Calculated properties

Q: What does r²SCAN give for a neutral aluminum-on-rhodium antisite (Al_Rh) in La₂Rh₃Al intermetallic (R-3m) (24-atom cell)?
A: The average outward relaxation of the first-neighbor shell around the defect is 0.012 Å and the largest displacement magnitude among host-lattice atoms is 0.268 Å.

Q: What does r²SCAN give for Si substituting for Rh in NbRh3 (Pm-3m) (16.7% Si)?
A: The DOS near EF (about ±0.4 eV) is 0.799 states/eV per atom.

Task: estimate the HSE03 result for a two-dimensional crystal of MnTeMoO₆ (P2₁2₁2) (1 layer) (remark: not the ground state).
Answer: E_vac − E_VBM 7.32 eV

Task: estimate the optB88-vdW result for Sc₆Au₅Ga intermetallic (Cmmm).
Answer: calculated band gap 0.00 eV

Q: What does HSE give for Cd₁₁Sr₂C₁₃N₂₆ (P-1) (close pair)?
A: The calculated max. energy gap near EF is 3.691 eV, the calculated occupied-unoccupied gap is 3.691 eV and the pair binding energy (negative = bound) is 0.015 eV.

Task: estimate the HSE result for the (001) surface of Y5AuTe4 (I4/m) (9.1 Å film).
Answer: DOS near EF (about ±0.2 eV) 0.488 states/eV per atom

Q: What does BLYP give for a substitutional silver impurity at the silicon site (Ag_Si) in Mg₂SiO₄ (P-3m1) (1 in 4)?
A: The net spin magnetisation per cell is 1 Bohr magnetons and the maximum local spin moment is 0.652 Bohr magnetons.

Q: What does r2SCAN+D3(BJ)-ATM give for the neutral lanthanum vacancy (V_La) in La₂AgCu₃As₄ (lanthanum silver copper arsenide) (P-4m2) (30-atom cell, from the pure elements) (remark: doubtful: it includes the strain energy of another functional's geometry)?
A: The E_form is 4.10 eV.

Task: estimate the r²SCAN result for the (101) surface of Ca₂LaAu₂ intermetallic (P4/mbm) (7.6 Å film).
Answer: average nearest-neighbour interatomic distance 2.930 Å, separation of the film's two opposite outermost atomic planes 6.859 Å and minimum nearest-neighbour distance 2.813 Å

Q: What does AM05 give for the (11-20) surface of MgHg2Zn2Te5 (R3m) (4.5 Å film) (remark: doubtful: it includes the strain energy of another functional's geometry)?
A: The surface formation energy is 0.19 J/m^2.

Q: What does HSE give for the PdGeBi(100) surface (C2/m) (8.8 Å film)?
A: The DOS near EF (about ±0.2 eV) is 0.297 states/eV per atom.

Q: What does GGA-PBEsol give for the (110) surface of YTi₂Ru₃ intermetallic (P4/mmm) (8.8 Å film)?
A: The surface formation energy is 2.17 J/m^2.

Q: What does GGA-PBEsol give for the (010) surface of Y₆Rh₅Pd intermetallic (Cmmm) (7.2 Å film) (remark: doubtful)?
A: The DOS near EF (about ±0.2 eV) is 0.565 states/eV per atom.

Q: What does r2SCAN+D3(BJ)-ATM give for TaCsP₂O₈ (C2/m)?
A: The calculated max. energy gap near EF is 4.001 eV and the calculated occupied-unoccupied gap is 4.001 eV.

Task: estimate the DFT-LDA result for a substitutional silicon impurity at the nitrogen site (Si_N) in KNCO (R3m) (1 in 16).
Answer: calculated max. energy gap near EF 2.191 eV and calculated occupied-unoccupied gap 0.000 eV

Task: estimate the PET-MAD-S 1.6 (machine-learned potential) result for a substitutional antimony impurity at the phosphorus site (Sb_P) (next to 1 B) in Al₂BP₂As (P3m1) (1 in 18).
Answer: substitution energy 2.21 eV

Task: estimate the PET-MAD-S 1.6+D3(BJ) (machine-learned potential) result for a sheet of GeBiTe3 (P-31m) (2 layers).
Answer: cleavage energy Ecl 0.31 J/m^2

Task: estimate the SG4 result for the WVAsP(100) surface (Pmn2₁) (9.8 Å film).
Answer: work function 4.40 eV

Task: estimate the r²SCAN result for Sc₃Mn₂IrGe₃ (scandium manganese iridium germanide) (Amm2).
Answer: formation enthalpy -0.83 eV per atom

Task: estimate the optPBE-vdW result for the (100) surface of CrCoPt2 (I4/mmm) (3.7 Å film) (remark: not the ground state).
Answer: calculated band gap 0.00 eV

Task: estimate the r²SCAN result for the (101) surface of Ti₄NbGa₃ intermetallic (I4/mcm) (11.2 Å film).
Answer: average nearest-neighbour interatomic distance 2.632 Å, separation of the film's two opposite outermost atomic planes 9.959 Å and minimum nearest-neighbour distance 2.494 Å

Q: What does DSH give for a substitutional manganese impurity at the sodium site (Mn_Na) in Rb₂NaInF₆ (rubidium sodium indium fluoride) (Fm-3m) (1 in 4) (remark: doubtful: the moment doesn't fit the electron count, so bands are partly filled on this k-mesh)?
A: The calculated max. energy gap near EF is 7.859 eV, the calculated occupied-unoccupied gap is 0.000 eV, the net spin magnetisation per cell is 5 Bohr magnetons and the maximum local spin moment is 4.582 Bohr magnetons.

Task: estimate the GGA-PBEsol result for the neutral oxygen vacancy (V_O) (next to 1 Cd and 3 Zn) in CdZn₅O₆ (cadmium zinc oxide) (C222) (24-atom cell, from the pure elements).
Answer: E_form 3.21 eV

Task: estimate the mBEEF result for a sheet of Ta3Mo3S5NSe6 (middle pair) (remark: doubtful: the cells may differ in a second way, such as a distortion that only some of them made, so their differences needn't come from the stated change).
Answer: DOS near EF (about ±0.4 eV) 0.417 states/eV per atom

Task: estimate the HSE result for the (100) surface of RuIn₃ intermetallic (Pnma) (3.6 Å film).
Answer: work function 3.34 eV

Task: estimate the GGA-PBEsol result for a substitutional copper impurity at the magnesium site (Cu_Mg) in BaMgF₄ (barium magnesium fluoride) (Cmc2₁) (1 in 4) (remark: doubtful).
Answer: calculated max. energy gap near EF 3.900 eV
As measured, undoped BaMgF4 (Cmc21) has an optical gap of 9.5 eV (absorption onset from transmission and excitation spectra).

Task: estimate the PET-OMat-S (machine-learned potential) result for a substitutional mercury impurity at the aluminum site (Hg_Al) (site 4 of 6) in Al₆P₃AsSb₂ (P3m1) (1 in 18).
Answer: substitution energy 1.08 eV

Task: estimate the r²SCAN result for the (110) surface of Hf₃ZrRh₂ intermetallic (P4/mmm) (4.6 Å film).
Answer: average nearest-neighbour interatomic distance 2.657 Å, separation of the film's two opposite outermost atomic planes 2.326 Å and minimum nearest-neighbour distance 2.581 Å

Q: What does r2SCAN+rVV10+SOC give for Pb4CdS3Se2 (R3m) (remark: doubtful)?
A: The average electron effective mass is 0.13 mₑ.

Q: What does GGA-PBEsol give for Sc₄FeRh₃ intermetallic (I4/mmm)?
A: The lattice parameter a is 4.465 Å, the unit-cell parameter c is 12.62 Å, the density is 7.190 g/cm^3, the average nearest-neighbour interatomic distance is 2.721 Å and the minimum nearest-neighbour distance is 2.713 Å.

Q: What does GGA-PBEsol give for Sn substituting for Al in Pt3Al (Pm-3m) (1 in 8)?
A: The DOS near EF (about ±0.4 eV) is 0.563 states/eV per atom.

Task: estimate the HSE result for Al₂Rb₂SeS₃ (Pm).
Answer: calculated band gap 4.02 eV